DFT results

Ti2GeO6 (C2, No. 5) by PBE => mass density 2.675 g/cm³, mean NN distance 1.782 angstrom, a-axis lattice constant 9.520 angstrom, unit cell dimension b 5.657 angstrom, c-axis lattice parameter 6.097 angstrom, β (conventional cell) 91.43 deg
MgZnSnO4 (Imma, No. 74) by PBE => mass density 5.457 g/cm³, mean NN distance 2.031 angstrom, a-axis lattice constant 6.152 angstrom, unit cell dimension b 6.181 angstrom, c-axis lattice parameter 8.718 angstrom, avg. distance from Sn to its 4 NNs 1.998 angstrom
In2Sc2Se3Te3 (Imm2, No. 44) by PBEsol => mass density 5.695 g/cm³, mean NN distance 2.746 angstrom, a-axis lattice constant 3.937 angstrom, unit cell dimension b 5.488 angstrom, c-axis lattice parameter 25.35 angstrom, avg. distance from Sc to its 6 NNs 2.790 angstrom
Sc3AlIn2N6 (C2/m) by r2SCAN => mass density 5.795 g/cm³, mean NN distance 2.201 angstrom, a-axis lattice constant 16.53 angstrom, unit cell dimension b 3.178 angstrom, c-axis lattice parameter 5.492 angstrom, β (conventional cell) 109.2 deg
In3Al2GaN6 (Cm, No. 8) by PBEsol => mass density 5.888 g/cm³, mean NN distance 1.977 angstrom, a-axis lattice constant 12.26 angstrom, unit cell dimension b 3.315 angstrom, c-axis lattice parameter 7.936 angstrom, β (conventional cell) 105.0 deg
Al6Co2Ni (P-31m) by PBEsol => mass density 4.665 g/cm³, mean NN distance 2.438 angstrom, a-axis lattice constant 4.789 angstrom, c-axis lattice parameter 6.066 angstrom, avg. distance from Ni to its 6 NNs 2.447 angstrom, avg. distance from Co to its 6 NNs 2.437 angstrom
K2PdBrCl3 (Amm2, No. 38) by PBEsol => mass density 2.978 g/cm³, mean NN distance 2.575 angstrom, a-axis lattice constant 4.141 angstrom, unit cell dimension b 10.24 angstrom, c-axis lattice parameter 9.751 angstrom, mean nearest-neighbour distance of Br 2.416 angstrom
MgZnO2 (Cmmm, No. 65) by PBE => mass density 3.938 g/cm³, mean NN distance 1.970 angstrom, a-axis lattice constant 7.881 angstrom, unit cell dimension b 7.887 angstrom, c-axis lattice parameter 3.302 angstrom, avg. distance from Zn to its 4 NNs 2.010 angstrom
MgH2WO5 (P-1, No. 2) by PBE => mass density 4.327 g/cm³, mean NN distance 1.551 angstrom, a-axis lattice constant 5.763 angstrom, unit cell dimension b 5.903 angstrom, c-axis lattice parameter 7.016 angstrom, avg. distance from W to its 4 NNs 1.800 angstrom
LiNbO3-type GaFeO3 (R3c, No. 161) by PBEsol (remark: not the ground state) => mass density 5.779 g/cm³, mean NN distance 1.933 angstrom, a-axis lattice constant 5.046 angstrom, c-axis lattice parameter 13.57 angstrom, avg. distance from Fe to its 6 NNs 2.052 angstrom, avg. distance from Ga to its 6 NNs 2.004 angstrom [experiment: GaFeO3 (phase not stated): density = 5.53 g/cm³ (Ga(2-x)Fe(x)O3 with x about 1, orthorhombic)]
In4Al3GaP6As2 (Pm, No. 6) by PBE => mass density 4.048 g/cm³, mean NN distance 2.461 angstrom, a-axis lattice constant 7.075 angstrom, unit cell dimension b 4.087 angstrom, c-axis lattice parameter 13.62 angstrom, β (conventional cell) 100.0 deg
Sn2PbS2Se (Cmcm, No. 63) by PBEsol => mass density 6.452 g/cm³, mean NN distance 2.875 angstrom, a-axis lattice constant 5.876 angstrom, unit cell dimension b 17.53 angstrom, c-axis lattice parameter 5.874 angstrom, avg. distance from Pb to its 6 NNs 2.955 angstrom
Ge2Bi2SeSTe3 (Cm, No. 8) by PBEsol => mass density 6.740 g/cm³, mean NN distance 2.727 angstrom, a-axis lattice constant 13.15 angstrom, unit cell dimension b 5.925 angstrom, c-axis lattice parameter 9.366 angstrom, β (conventional cell) 134.5 deg
Hf3CoNiSi3 (Cmc2_1, No. 36) by r2SCAN => mass density 10.20 g/cm³, mean NN distance 2.434 angstrom, a-axis lattice constant 3.807 angstrom, unit cell dimension b 9.883 angstrom, c-axis lattice parameter 12.76 angstrom, avg. distance from Co to its 4 NNs 2.303 angstrom
Ba3SrAl2Nb2O12 (I4mm) by r2SCAN => mass density 6.104 g/cm³, mean NN distance 2.120 angstrom, a-axis lattice constant 5.647 angstrom, c-axis lattice parameter 15.89 angstrom, avg. distance from Sr to its 12 NNs 2.807 angstrom, avg. distance from Ba to its 12 NNs 2.830 angstrom
Ag4I3Br (Pm-3m, No. 221) by PBEsol => mass density 7.160 g/cm³, mean NN distance 2.957 angstrom, a-axis lattice constant 5.915 angstrom, avg. distance from Br to its 6 NNs 2.957 angstrom, avg. distance from I to its 6 NNs 2.957 angstrom
MgCd4ZnS6 (Pm, No. 6) by LDA => mass density 4.460 g/cm³, mean NN distance 2.413 angstrom, a-axis lattice constant 6.936 angstrom, unit cell dimension b 3.997 angstrom, c-axis lattice parameter 9.826 angstrom, β (conventional cell) 90.08 deg
M'-type YTaO4 by r2SCAN => mass density 7.506 g/cm³, mean NN distance 1.979 angstrom, a-axis lattice constant 5.121 angstrom, unit cell dimension b 5.466 angstrom, c-axis lattice parameter 5.311 angstrom, β (conventional cell) 96.45 deg [experiment: a = 5.295, b = 5.46, c = 5.108 Å (M' monoclinic, 300 K, P2/a setting, powder XRD, on the paper's own axes); YTaO4 (M' monoclinic, P2/c): density = 7.55 g/cm³ (lightly doped phosphor)]
NiPdCo4S8 (F-43m, No. 216) by PBEsol => mass density 5.400 g/cm³, mean NN distance 2.198 angstrom, a-axis lattice constant 9.316 angstrom, avg. distance from Ni to its 4 NNs 2.167 angstrom, avg. distance from Pd to its 4 NNs 2.264 angstrom
NaLi5Sb2 (P3m1, No. 156) by PBEsol => mass density 2.981 g/cm³, mean NN distance 2.763 angstrom, a-axis lattice constant 4.725 angstrom, c-axis lattice parameter 8.676 angstrom, avg. distance from Na to its 9 NNs 3.113 angstrom, avg. distance from Li to its 9 NNs 2.985 angstrom
Ca2Pd3AuSi4 (C222, No. 21) by PBEsol => mass density 6.752 g/cm³, mean NN distance 2.565 angstrom, a-axis lattice constant 5.963 angstrom, unit cell dimension b 9.826 angstrom, c-axis lattice parameter 5.950 angstrom, avg. distance from Pd to its 4 NNs 2.447 angstrom
La2Pd4As3P (Amm2) by r2SCAN => mass density 8.332 g/cm³, mean NN distance 2.604 angstrom, a-axis lattice constant 6.109 angstrom, unit cell dimension b 6.088 angstrom, c-axis lattice parameter 10.28 angstrom, avg. distance from As to its 5 NNs 2.560 angstrom
TaCo2Ni (R-3m, No. 166) by r2SCAN => mass density 12.51 g/cm³, mean NN distance 2.475 angstrom, a-axis lattice constant 5.139 angstrom, c-axis lattice parameter 18.68 angstrom, avg. distance from Ta to its 12 NNs 2.579 angstrom
CoPdNi4Si12 (Cmmm, No. 65) by r2SCAN => mass density 5.101 g/cm³, mean NN distance 2.326 angstrom, a-axis lattice constant 5.451 angstrom, unit cell dimension b 16.09 angstrom, c-axis lattice parameter 5.473 angstrom, avg. distance from Co to its 8 NNs 2.311 angstrom